DD-RSH-CAM predicts that Ga2AlP3 [C2221] has a calculated smallest direct gap of 2.343 eV. HSE06 predicts that MgCdSn$_{2}$P$_{4}$ [I$\bar{4}$, #82] has a calculated smallest direct gap of 1.665 eV. GGA-PBEsol gives KIrS$_{2}$ [P$\bar{3}$m1, #164] a calculated smallest direct gap of 1.357 eV. HSE06 gives CaHOF [R3m, #160] (-0.8% biaxial strain parallel to (0001)) a calculated smallest direct gap of 6.822 eV, an energy relative to the unstrained cell of 0.703 meV/atom and a mean in-plane stress, positive in tension of -1.039 GPa. HSE06 predicts that SrBO$_{3}$ [P1, #1] (at the lattice parameters of BaBO$_{3}$) has a calculated smallest direct gap of 5.676 eV. HSE06 gives BaVN$_{3}$ [Cmcm, #63] (remark: doubtful) a calculated smallest direct gap of 0.428 eV. HSE12s gives AlVO4 [F-43m] (at 1.5 GPa) a calculated smallest direct gap of 5.588 eV. r2SCAN+D4 gives Mg$_{3}$ZnSe$_{4}$ [Amm2, #38] (+2% biaxial strain parallel to (010)) a calculated smallest direct gap of 2.514 eV. LDA predicts that Mg$_{3}$N$_{2}$ [P6$_{3}$/mmc, #194] has a calculated smallest direct gap of 1.585 eV. In experiments on Mg3N2 (Ia-3), the band gap is 2.8 eV. r2SCAN0 predicts that Mg$_{4}$SiGe [R$\bar{3}$m, #166] has a calculated smallest direct gap of 2.104 eV. LDA predicts that LuGaF$_{6}$ [R$\bar{3}$, #148] has a calculated smallest direct gap of 5.977 eV. r²SCAN predicts that YBiO2F2 [P-4m2] has a calculated smallest direct gap of 3.618 eV. HSE06 predicts that ScGa$_{2}$Al$_{2}$N$_{5}$ [R3m, #160] (-0.5% biaxial strain parallel to (0001)) has a calculated smallest direct gap of 3.833 eV, an energy relative to the unstrained cell of 0.779 meV/atom and a mean in-plane stress, positive in tension of -2.176 GPa. LDA gives scheelite-type HfSiO$_{4}$ [I4$_{1}$/a, #88] a calculated smallest direct gap of 4.975 eV. HSE06 gives LuSeF [P4/nmm, #129] a calculated smallest direct gap of 1.964 eV. HISS gives ZnSnO$_{3}$ [R32, #155] a calculated smallest direct gap of 4.122 eV. In the lab, ZnSnO3 (R-3) shows an optical gap of 3.7 eV (at an unstated temperature, by optical absorption). LDA predicts that Lu$_{2}$B$_{2}$O$_{4}$SeS [Cm, #8] has a calculated smallest direct gap of 2.934 eV. mBJ+SOC gives CdGa$_{2}$S$_{4}$ [P$\bar{4}$2m, #111] a calculated smallest direct gap of 3.044 eV. Experimentally, CdGa2S4 (I-4) has a smallest direct gap of 3.44 eV (direct, optical absorption). mBEEF predicts that ZrTi2SnS8 [P2/m] (+0.75% biaxial strain in the (001) plane) has a calculated smallest direct gap of 0.752 eV. HSE06 gives orthorhombic FeTe$_{2}$ a calculated smallest direct gap of 1.447 eV. HSE06 predicts that AlSi3C3N [Pm] (on the lattice of GaSi3C3N) has a calculated smallest direct gap of 4.310 eV. r2SCANh gives ScAl$_{5}$N$_{6}$ [P3m1, #156] (-1.5% biaxial strain parallel to (0001)) a calculated smallest direct gap of 4.067 eV. HSE12s gives LiAlGe [F-43m] a calculated smallest direct gap of 2.187 eV. HSE06 predicts that Li$_{3}$TaS$_{4}$ [P$\bar{4}$3m, #215] has a calculated smallest direct gap of 4.542 eV. LDA gives AgInGeSe$_{4}$ [I$\bar{4}$, #82] (under uniaxial strain of +1.5% in the [001] direction) a calculated smallest direct gap of 0.695 eV. WC gives CaTe [P6$_{3}$/mmc, #194] (pressure 1.5 GPa, wurtzite (B4) input structure) a calculated smallest direct gap of 2.361 eV. HSE06 gives CdMg$_{2}$S$_{2}$Se [Imm2, #44] a calculated smallest direct gap of 3.008 eV. HSE06 gives Al$_{3}$P$_{2}$As [Imm2, #44] (at 1 gigapascals) a calculated smallest direct gap of 2.273 eV. HSE06 predicts that GaAlN2 [R3m] (+1% uniaxial strain along [11-20]) has a calculated smallest direct gap of 3.947 eV. PBE0 predicts that MgHg$_{4}$Se$_{2}$Te$_{3}$ [R3m, #160] (at the lattice parameters of CdHg$_{4}$Se$_{2}$Te$_{3}$) has a calculated smallest direct gap of 0.577 eV. HSE06 gives OsGa$_{3}$ [P4$_{2}$/mnm, #136] (at 9 gigapascals) a calculated smallest direct gap of 1.493 eV. HISS gives Ag$_{2}$HgGeSe$_{2}$Te$_{2}$ [Fmm2, #42] a calculated smallest direct gap of 0.540 eV.